Simulation summary

| crystal | space group | system | method | remark | result | expt. |
|---|---|---|---|---|---|---|
| Cs2Cu(SO4)2·6H2O | P21/c | - | r²SCAN+U+rVV10 | - | volume 11.3 Å³/atom | volume 11.78 Å³/atom (293 K, diffraction) |
| NaCo4As12 | Im-3 | - | DFT (r2SCAN) | - | density 6.81 g/cm³; energy above competing phases 15 meV/atom; cohesive energy 3.48 eV/atom; states at Fermi level 0.32 per eV per atom | - |
| PrNiHg (11-21) surface | P-62m | nonmagnetic calculation | DFT (r2SCAN) | - | surface energy 0.98 J/m2 | - |
| Mn5Co2 | R-3m | - | DFT (r2SCAN) | - | net moment 0.00 μB/atom | - |
| Ca4N2BrF | Pm | - | DFT (r2SCAN) | - | volume 19.4 Å³/atom | - |
| CaSiAs2 | I-42d | - | DFT (r2SCAN) | - | energy of formation -0.70 eV/atom | - |
| BaMg2Sb2 | P-3m1 | - | r²SCAN+rVV10 | - | shear modulus 28 GPa; Young's modulus 68 GPa | - |
| Mn2CoGe | I-4m2 | (101) surface | DFT (r2SCAN) | - | surface energy 1.80 J/m2 | - |
| ScI3 (scandium iodide) | R-3 | (0001) face | r²SCAN+rVV10 | - | ionization energy 6.48 eV | - |
| Cu3Au-type Ni3Pt (211) surface | - | - | DFT (r2SCAN) | - | surface energy 2.22 J/m2 | - |
| AlHfN2 | P4/mmm | - | DFT (r2SCAN) | - | energy of formation -1.30 eV/atom | - |
| Mn2Fe3Al (131) surface | Cmmm | - | DFT (r2SCAN) | - | surface energy 2.08 J/m2 | - |
| Mg5SeS4 | I4/mmm | - | diffusion Monte Carlo on cohesion (with LDA's fixed nodes, against r²SCAN+rVV10) | - | correction by diffusion Monte Carlo to the cohesive energy -0.19 eV per atom | - |
| DyAgSn | P63mc | - | DFT (r2SCAN) | 4f moments left out | net moment 0.00 μB/atom | - |
| ThBC | P4122 | - | DFT (r2SCAN) | - | bulk modulus 134 GPa | - |
| MnNi6Al (112) surface | P4/mmm | - | DFT (r2SCAN) | - | work function 4.73 eV | - |
| MgZrN2 | R-3m | - | DFT (r2SCAN) | - | volume 11.5 Å³/atom | - |
| MgSb2O6 (magnesium antimonate) | P42/mnm | - | DFT (r2SCAN) | - | net moment 0.00 μB/atom | - |
| brucite magnesium hydroxide | P-3m1 | - | r²SCAN+rVV10 | - | energy of formation -1.91 eV/atom | formation enthalpy -924.7 kJ/mol (trigonal, 298 K) |
| BaIrO3 (barium iridate) | C2/c | - | DFT (r2SCAN) | - | net moment 0.20 μB/atom | BaIrO3 (9R, C2/m): saturation moment per atom 0.006 μB (single crystal, weak ferromagnetism, approximate, below Tc) |
| BaCoSiO4 | P63 | - | r²SCAN+U+rVV10 | - | density 4.65 g/cm³; energy above competing phases 24 meV/atom | - |
| Al2BiSb (211) surface | I-42d | - | r²SCAN+rVV10 | - | surface energy 0.73 J/m2 | - |
| Cr6O11 | P-1 | - | r²SCANh | - | volume 9.5 Å³/atom | - |
| AgGeF6 | P-1 | - | r²SCAN+rVV10 | - | energy of formation -2.18 eV/atom | - |